DFT results

hexagonal BN
functional: r2SCAN+rVV10
atomic volume: 9 Å³ per atom
experimental value: volume = 9.04 Å³/atom (diffraction)

wurtzite MnTe, (10-10) plane strained biaxially by +2%
functional: PBEsol
remark: not the ground state
atomic volume: 31 Å³ per atom
experimental value: unstrained MnTe (P63/mmc): volume = 26.62 Å³/atom (diffraction)

Ga5Al3Se5S3 in P3m1
functional: SevenNet-l3i5+D3(BJ) (machine-learned potential)
atomic volume: 23 Å³ per atom

MgZnSSe in P2/m, under 6 GPa
functional: r²SCAN
atomic volume: 17 Å³ per atom

ScCu2Zn in Fm-3m
functional: PBEsol
atomic volume: 14 Å³ per atom

Cd6TiO8 in Fm-3m, under 2 GPa
functional: PBEsol
atomic volume: 13 Å³ per atom

Ir2BiAsS2 in P21
functional: HSE06
atomic volume: 18 Å³ per atom

CoAgCuAl in Pmmm
functional: OFR2
atomic volume: 13 Å³ per atom

Cu3Sn2Sb in P4/mmm
functional: LDA
atomic volume: 18 Å³ per atom

Ir3Ni2GeSi4 in Amm2
functional: r²SCAN
atomic volume: 14 Å³ per atom

Zn2Si2Bi3Sb in C2
functional: PBEsol
atomic volume: 29 Å³ per atom

Hf2Ge in I4/mcm, +1% [001] uniaxial strain
functional: r²SCAN
atomic volume: 19 Å³ per atom

Mo2Au in I4/mmm, under 5 GPa
functional: PBEsol
atomic volume: 15 Å³ per atom

Li2CdPbO4 in P2/m
functional: r²SCAN
atomic volume: 12 Å³ per atom

Ni3AuIn2 in P6/mmm, (0001) plane strained biaxially by -1.6%
functional: TPSS
atomic volume: 16 Å³ per atom

Ni3AgSn2Bi in Cm
functional: PBEsol
atomic volume: 18 Å³ per atom